Computed values

* IrSiSe [P2₁/c]: GAM theoretical minimum direct band gap 1.031 eV
* NaLiSe [F4̄3m]: HSE06 theoretical minimum direct band gap 3.519 eV
* SnTiO₃ [P2₁/m], lattice parameters set to PbTiO₃ values: LC-ωPBE theoretical minimum direct band gap 8.230 eV
* InS [Pnnm]: HSE06 theoretical minimum direct band gap 2.566 eV; vs experiment: smallest direct gap 2.58 eV (orthorhombic, single crystal, 10 K, optical absorption)
* In₂TeS₄ [C2/m]: HSE06+D3 theoretical minimum direct band gap 1.968 eV
* stannite Cu₂CdGeTe₄: r²SCAN+D3(BJ)-ATM theoretical minimum direct band gap 0.208 eV
* HfSn₃S₃Se₅ [P3m1], +1% uniaxial deformation along [112̄0]: rVV10 theoretical minimum direct band gap 0.748 eV
* Li₂TaNbO₆ [Amm2], +1% (001) biaxial strain: revTPSS theoretical minimum direct band gap 3.329 eV
* Rb₂ZrCl₆ [R3̄]: HSE06 theoretical minimum direct band gap 5.032 eV
* CaZrO₃ [R3̄]: vdW-DF3-opt1 theoretical minimum direct band gap 4.849 eV
* HfSiC₂ [Cm]: GLLB-SC theoretical minimum direct band gap 2.047 eV
* Sc₃GaAlN₅ [R3m], -3% uniaxial deformation along [0001]: r²SCAN theoretical minimum direct band gap 3.067 eV